Simulation summary

compound  space group  system  experiment  theory  energy of formation [eV/atom]
Ti2V2Si3Ge  Pmm2  -  -  PET-MAD-S 1.6 (machine-learned potential)  -0.4
MoWSSe3  Cm  -  -  PBE+D3(BJ)  -0.7
rutile TiO2  P42/mnm  -  formation enthalpy -944 kJ/mol (rutile, 298 K)  PBE  -3.1
rutile GeO2  P4_2/mnm  relaxed from the Pnnm structure  formation enthalpy -580.1 kJ/mol (298.15 K)  PBE  -1.6